Simulation summary

We ran BLYP on Pb3S2Se (#164) (remark: doubtful) and found that its electron effective mass m* is 0.14 mₑ. When a neutral interstitial O atom (O(i)) in hcp ruthenium (36 atoms per supercell) is calculated with PBE, the DOS near E_F (about ±0.4 eV) is 0.850 states/eV per atom. When a monoclinic indium germanate(110) slab (film thickness 16.0 Å) is calculated with PBE, the mean nearest-neighbor separation is 1.843 Å, the slab thickness between the outermost nuclei is 15.28 Å and the shortest interatomic distance is 1.738 Å. We ran PBE on the (111) facet of Zr (zirconium) (#225) (film thickness 5.1 Å) and found that its E_vac − E_F is 4.11 eV. Measurements on Zr (P63/mmc) find a work function of 3.96 eV (photoelectric). When a face-centered cubic platinum(110) slab (film thickness 5.6 Å) is calculated with LDA, the E_vac − E_F is 5.84 eV. Experiment gives it a work function of 5.4 eV ((110) face). When In substituting for Mo in a sheet of MoS2 (1 in 12) is calculated with PBEsol (remark: doubtful: the moment doesn't fit the electron count, so bands are partly filled on this k-mesh), the M_tot per cell is 1.477 μB and the largest on-site spin moment is 0.145 μB. When the (100) surface of SrHBr (P4/nmm) (8.4 Å film) is calculated with PBEsol, the electron affinity is 1.53 eV. We ran PBEsol on the (11-20) surface of MoTiC2 (P-6m2) (3.6 Å film) and found that its mean nearest-neighbor separation is 1.984 Å, its slab thickness between the outermost nuclei is 2.111 Å and its shortest interatomic distance is 1.931 Å. When a neutral H interstitial in SnGe4 (C2/m) (30-atom cell) is calculated with WC (remark: doubtful), the DOS near E_F (about ±0.4 eV) is 0.130 states/eV per atom. When W2CoIr3 (#166) is calculated with PBEsol (remark: not the ground state), the crystallographic density D_x is 19.41 g/cm3, the mean nearest-neighbor separation is 2.540 Å, the a-axis lattice constant is 5.084 Å, the cell length c is 11.51 Å, the mean Co–neighbor distance (6 nearest neighbors) is 2.415 Å and the mean Ir–neighbor distance (6 nearest neighbors) is 2.500 Å. We ran HSE06+D3(BJ) on an AgGaSbCl(11-20) slab (#160) (film thickness 6.5 Å) and found that its theoretical minimum direct energy gap is 1.833 eV. When LaYAg2W4O16 (C2) is calculated with PBE0, the theoretical band gap E_g is 5.14 eV. We ran WC on a sheet of TaS2 and found that its E_vac − E_F is 5.11 eV. When Cr8CN3 (C222) is calculated with SCAN (remark: doubtful: the average over energy may be far from the value at the Fermi level itself, and can even change the other way), the DOS near E_F (about ±0.4 eV) is 0.845 states/eV per atom. When LaB6 (Pm-3m) is calculated with AM05, the DOS near E_F (about ±0.4 eV) is 0.133 states/eV per atom. When Mg4SiGe3N8 (#1) is calculated with PBE, the electron effective mass m* is 0.27 mₑ. We ran SevenNet-l3i5 (machine-learned potential) on the (100) facet of ScAlO3 (scandium aluminate) (#12) (film thickness 10.6 Å) and found that its surface energy is 1.50 J/m². When WMo3TeS4Se3 (#6) is calculated with rev-vdW-DF2, the orientationally averaged effective hole mass (harmonic average) is 1.002 mₑ and the mixing energy relative to WMo3S5Se3 and WMo3Te5Se3 in the Pm structure is 0.661 meV atom⁻¹. When Bi on the Ge site (Bi(Ge)) (site 1 of 3) in Ge3SiO8 (#47) (1 out of 9) is calculated with PBE (remark: doubtful), the M_tot per cell is 0.109 μB and the largest on-site spin moment is 0.027 μB. When Mg2TiGeO6 (#146) is calculated with rigid-ion Morse (force field), the polycrystalline transverse sound velocity is 4.437 km s⁻¹ and the θ_D^el is 678.7 K. We ran LDA on a ThCr2Si2-type BaRh2As2(101) slab (film thickness 11.5 Å) and found that its E_vac − E_F is 4.07 eV. We ran PBEsol on AlIn3GaP3As2 (#6) and found that its mean In–neighbor distance (4 nearest neighbors) is 2.556 Å and its mean Al–neighbor distance (4 nearest neighbors) is 2.425 Å. When a neutral vacant Cs site (Va(Cs)) (site 3 of 3) in CsMnCl3 (cesium manganese chloride) (#160) (30-site supercell, all Δμ = 0 relative to the elemental phases) is calculated with PET-OMat-S (machine-learned potential), the formation enthalpy is 3.60 eV. We ran PBE+D3(BJ) on Zn on the Ga site (Zn(Ga)) in InGaSe2 (#164) (-1.2% biaxial strain in the (0001) plane, 1/8 doping) and found that its a-axis lattice constant is 3.847 Å, its cell length c is 16.31 Å, its mean dopant–neighbour distance over the 4 closest atoms is 2.500 Å and its ΔV_atom/V_atom is -1.922 %.